DFT results

With DFT-PBE, we obtain for the marcasite-type CuSe2(100) surface (12.7 Å film) a work function φ of 5.03 eV.

Calculations on the zincblende InN(110) surface (10.6 Å film) with PBE+D3 yield a specific surface energy of 1.51 J m-2.

Calculations on the (0001) surface of SnGe (R-3m) (14.3 Å film, hydrogen-capped) with DFT-PBE yield a work function φ of 4.55 eV.

Calculations on orthorhombic tridymite (SiO2) (C2221) with DFT-HSE06 yield a calculated bandgap of 7.31 eV. When SiO2 (hexagonal, P3121) is measured, the band gap is 8.9 eV (direct).

Calculations on Cd substituting for Mg in MgAg6Zn (P4/mmm) (1 in 4) with DFT (LDA) yield a density of states N(E) averaged over approximately E_F ± 0.4 eV of 0.278 states/eV per atom.

With r²SCAN+SOC, we obtain for a (10-10) surface slab of CaLi2 (about 11 Å thick, with Sr for the outermost Ca) a density of states N(E) averaged over approximately E_F ± 0.2 eV of 0.715 states/eV per atom.

With DFT-PBEsol, we obtain for a neutral missing Ir atom in tetragonal IrCo2Ga3 (No. 123) (24-atom cell, from the pure elements) a formation energy E_f of 0.73 eV.

With HSE06@PBE, we obtain for the (001) surface of ZrGeO4 (I41/a) (5.3 Å film) an ionisation energy of 8.72 eV.

Calculations on the orthorhombic PdS2(010) surface (No. 61) (11.2 Å film) with DFT (LDA) yield a work function φ of 5.14 eV.

Calculations on the ThCr2Si2-type LaPd2As2(100) surface (8.5 Å film) with DFT-PBE (remark: doubtful: it includes the strain energy of another functional's geometry) yield a specific surface energy of 0.99 J m-2.

With r²SCAN+rVV10, we obtain for the tetragonal GeSi2C2Sn(100) surface (No. 119) (6.9 Å film) a density of states N(E) averaged over approximately E_F ± 0.2 eV of 0.221 states/eV per atom.

With DFT-PBEsol, we obtain for monoclinic W2Mo3 (No. 12) an atomic volume of 15.5 Å3/atom.

With PBE+D3(BJ), we obtain for monoclinic In2SSe2 (No. 8) an effective mass of electrons of 0.30 mₑ.

With HSE06@PBE, we obtain for Se on the Cl site in orthorhombic CaFCl (No. 59) (under +1.2% of biaxial strain in the (100) plane, 12.5% Se) a calculated largest eigenvalue gap in the neighborhood of the Fermi level of 4.116 eV, a calculated occupied-unoccupied gap of 1.653 eV, a total spin moment m_s of the cell of 1 Bohr magnetons and a largest single-site spin moment (m_max) of 0.346 Bohr magnetons.

With DFT-PBE, we obtain for the tetragonal Sr2HfSnO6(100) surface (No. 87) (11.5 Å film) a specific surface energy of 1.09 J m-2.

With DFT-PBEsol, we obtain for orthorhombic CrB4 (No. 71) an atomic volume of 7.3 Å3/atom. In experiments on CrB4 (Immm), the volume is 7.45 Å³/atom (diffraction).

With PET-OMAD-S (machine-learned potential), we obtain for the orthorhombic SnSi3(100) surface (No. 51) (5.9 Å film, hydrogen-capped) an excess energy per unit surface area vs. the bulk and free H2 molecules of 0.162 J m-2.

Calculations on an atomically thin sheet of CdCl2-type CoCl2 (5 layers) with r²SCAN+rVV10 yield a magnetic moment of 1.00 μB/atom.

With DFT-r2SCAN, we obtain for the orthorhombic Nb2AsP(010) surface (No. 44) (6.9 Å film) a work function φ of 4.71 eV.

Calculations on orthorhombic WMo2Si6 (No. 21) with DFT (LDA) yield a wavenumber of the lowest-lying optical phonon at the Brillouin zone centre (negative if imaginary) of 171.2 cm^-1.

With rev-vdW-DF2, we obtain for neutral antisite Pb on the Te sublattice in tetragonal SnPbSeTe (No. 129) (32-atom cell, from the pure elements) (remark: doubtful) a formation energy E_f of 1.52 eV.

Calculations on the hexagonal Zr4AlPb(11-20) surface (No. 187) (10.0 Å film) with DFT-PBEsol yield an avg. NN distance r_NN of 2.869 Å, an extent of the slab's atomic coordinates along the surface normal of 8.529 Å and a minimum distance between any two atoms of 2.790 Å.

With DFT-PBEsol, we obtain for tetragonal CrFeAs (No. 129) (remark: doubtful) a density of states N(E) averaged over approximately E_F ± 0.2 eV of 0.813 states/eV per atom, a spin polarisation in the vicinity of the Fermi level of 56.94 %, a largest single-site spin moment (m_max) of 1.784 Bohr magnetons, a G_VRH of 90.24 GPa, an isotropic Young's modulus in the Voigt–Reuss–Hill (VRH) scheme of 231.5 GPa and a stiffness matrix element C11 of 308.9 GPa. In the lab, CrFeAs (P-62m) shows an ordered moment of 1.11 μB (single crystal, for Cr, 2.5 K, single-crystal neutron diffraction).

Calculations on neutral H in an interstitial position in rhombohedral HfTiC2 (No. 166) (28-atom cell, from the pure elements) with DFT-r2SCAN yield a formation energy E_f of 0.66 eV.